Simulation summary

Task: estimate the DFT-HSE06 result for Rb2ZnSn in Cmcm.
Answer: volume 40.4 Å³/atom

Q: What does DFT-r2SCAN give for LiZnGa in Pnma, orthorhombic?
A: The volume is 14.9 Å³/atom.

Q: What does DFT-r2SCAN give for TaHS in P-3m1, trigonal?
A: The volume is 13.8 Å³/atom.

Task: estimate the DFT-r2SCAN result for Zn₂GaO₂(BO₃) in Pbam, orthorhombic.
Answer: volume 9.5 Å³/atom

Task: estimate the DFT-r2SCAN result for CuIn₂ in Fm-3m, cubic.
Answer: volume 20.8 Å³/atom

Q: What does DFT-PBE give for Ti₆SbSe in Pm-3, cubic?
A: The volume is 16.9 Å³/atom.

Q: What does DFT-r2SCAN give for SrAl₂SiO₆ in Cmcm, orthorhombic?
A: The volume is 11.7 Å³/atom.

Q: What does DFT-r2SCAN give for Zr₂Nb₅Zn in P4/mmm, tetragonal?
A: The volume is 18.8 Å³/atom.

Task: estimate the r2SCAN+rVV10 result for NaBF₄ in I4₁/amd, tetragonal.
Answer: volume 11.0 Å³/atom
Experiment gives NaBF4 (Cmcm) a volume of 12.11 Å³/atom (diffraction).

Q: What does DFT-r2SCAN give for LiTaMnAs in F-43m, cubic?
A: The volume is 12.7 Å³/atom.

Task: estimate the r2SCAN+U result for ZnFe₆O₇ in R-3, rhombohedral.
Answer: volume 10.2 Å³/atom

Task: estimate the DFT-r2SCAN result for Rb2CaSn3O8 in R-3m.
Answer: volume 17.3 Å³/atom

Task: estimate the DFT-PBEsol result for RbK₄BH₄ in I-4m2, tetragonal.
Answer: volume 37.1 Å³/atom

Task: estimate the r2SCAN+rVV10 result for LiOH in P4/nmm, tetragonal.
Answer: volume 8.5 Å³/atom
Experiment gives LiOH (P4/nmm) a volume of 9.08 Å³/atom (diffraction).

Q: What does DFT-r2SCAN give for LiMgPt3Zn in P3m1?
A: The volume is 14.0 Å³/atom.

Q: What does DFT-r2SCAN give for PbGeS₂ in R-3m, rhombohedral?
A: The volume is 23.1 Å³/atom.